{"formula": "ordered Ga₀.₂Al₀.₈P", "sg": "I-4m2", "xc": "r²SCAN", "static dielectric constant": 10}
{"formula": "argutite (GeO₂)", "case": "(110)-plane biaxial strain: -1.5%", "xc": "GGA-PBEsol", "static dielectric constant": 14, "experiment": "unstrained GeO2 (P42/mnm): static permittivity 14.5 (single crystal, in the basal plane, infrared reflectance)"}
{"formula": "InAl3PAs3", "sg": "Pmm2", "case": "-3% uniaxial strain along [010]", "xc": "GGA-PBEsol", "remark": "doubtful", "static dielectric constant": 12}
{"formula": "KBrF2", "sg": "P63/mmc", "case": "on the lattice of RbBrF2", "xc": "GGA-PBEsol", "static dielectric constant": 7}
{"formula": "Ba3HfTiSnO9", "sg": "P3m1", "xc": "r²SCAN", "static dielectric constant": 38}
{"formula": "Y2InBiO7", "sg": "Ama2", "xc": "GGA-PBEsol", "static dielectric constant": 21}
{"formula": "SnZrI₅Cl", "sg": "P1", "xc": "GGA-PBEsol", "static dielectric constant": 35}
{"formula": "InGaSe2", "sg": "P-1", "xc": "r²SCAN", "static dielectric constant": 25}
{"formula": "CuAgZnTiS₄", "sg": "I-4", "xc": "GGA-PBEsol", "remark": "doubtful", "static dielectric constant": 14}
{"formula": "Y₂Na₂S₂TeSe", "sg": "Amm2", "xc": "r²SCAN", "static dielectric constant": 19}
{"formula": "ε-Bi2O3", "sg": "Pccn", "case": "-1.5% biaxial strain in the (100) plane", "xc": "GGA-PBEsol", "static dielectric constant": 25, "experiment": "unstrained Bi2O3 (P21/c): static permittivity 18.2 (298 K, at 2 MHz)"}
{"formula": "Ag₂ZnI₄", "sg": "P-42m", "xc": "r²SCAN", "static dielectric constant": 7}